In5P4As [Imm2], (100) surface, 6.4 Å film / SevenNet-0 (machine-learned potential) / surface energy per unit area 0.5 J/m²
MgO, N_O center, 1 out of 16 / PBEsol / M_tot per cell 0.999 Bohr magnetons / largest single-site spin moment (m_max) 0.436 Bohr magnetons
wurtzite CdTe (10-10), 16.2 Å thin film / AM05 / electron affinity χ 4.1 eV; vs measured: CdTe (F-43m): electron affinity = 4.28 eV
SnAgAu2 (11-20) [#187], 8.4 Å thin film / PBEsol / surface energy per unit area 0.5 J/m²
AlGaGeO5 [#7], Cd_Ga center (6-fold site), 1 out of 4 / MACE-MPA-0 (machine-learned potential) / ΔE_sub 3.2 eV
AlBiTiScO6 [#146] / SevenNet-0 (machine-learned potential) (remark: doubtful: the cell and its end members may not have kept one structure) / mixing enthalpy with respect to R3 Sc2BiAlO6 and R3 Ti2BiAlO6 10.51 meV/atom
CrTiC2 (11-20) [#166], 5.9 Å thin film / PBE (remark: doubtful: it includes the strain energy of another functional's geometry) / surface energy per unit area 2.8 J/m²
B4N2AsP (11-20) [#160], 4.5 Å thin film / PBE / surface energy per unit area 0.4 J/m²
SnSi2C3 [#44], v_C^× center (4-fold site), 30-atom simulation cell, with respect to the elemental phases / SevenNet-0 (machine-learned potential) / formation enthalpy 0.2 eV
PbSnCs2F6 [#123] / PBEsol / ρ_calc 5.452 g/cm³ / average nearest-neighbor distance 2.554 angstrom / mean separation ⟨d⟩ between lead and its 6 closest neighbors 2.403 angstrom / mean separation ⟨d⟩ between tin and its 6 closest neighbors 2.351 angstrom
Nb5TaO9Se3 [#157] / PBE+D3(BJ) / ΔHf -1.8 eV/atom
Ga5P2As3 [#160], N_P center (site 2 of 2), 1 out of 8 / PBEsol / computed ε(lowest unoccupied) − ε(highest occupied) 0.000 eV
In3SbP2 [#119] / PET-OMat-S (machine-learned potential) / polycrystalline shear modulus in the Voigt-Reuss-Hill approximation 23.99 GPa / polycrystalline Young's modulus (Hill) 61.75 GPa / elastic stiffness coefficient c11 85.50 GPa / elastic stiffness coefficient c12 20.74 GPa / elastic stiffness coefficient c13 38.60 GPa / elastic stiffness coefficient c33 68.52 GPa
SnCoAg2 (100) [#129], 8.2 Å thin film / PBE / work function φ 4.4 eV
Sc2AlGaN4 [Cm] / PET-MAD-S 1.6 (machine-learned potential) / ΔHf -1.5 eV/atom
Al4Ga2SbPAs4 [#21] / r²SCAN / reciprocal of the direction-averaged inverse hole effective mass 0.237 m_e